formula, space group, experimental value, theory, result
ordered ReGa₀.₅Al₀.₅Si, "P4mm, No. 99", -, HSE06, computed band gap 0.83 eV
ordered Sr₀.₂₅Ca₀.₇₅, "Pm-3m, No. 221", -, PBEsol, density 2.00 g/cm³; energy above competing phases 13 meV/atom; states at Fermi level 1.41 per eV per atom
ordered Ga₀.₂₅Al₀.₇₅N, "Cmcm, No. 63", "Ga0.25Al0.75N (alloy, wurtzite, P63mc): band gap = 5.25 eV (film, 300 K, deep-UV photoluminescence)", DD-RSH-CAM with spin-orbit coupling, computed band gap 5.51 eV
Lu₇GeNb₇WO₃₂, "P1, No. 1", -, r2SCANh, computed band gap 2.89 eV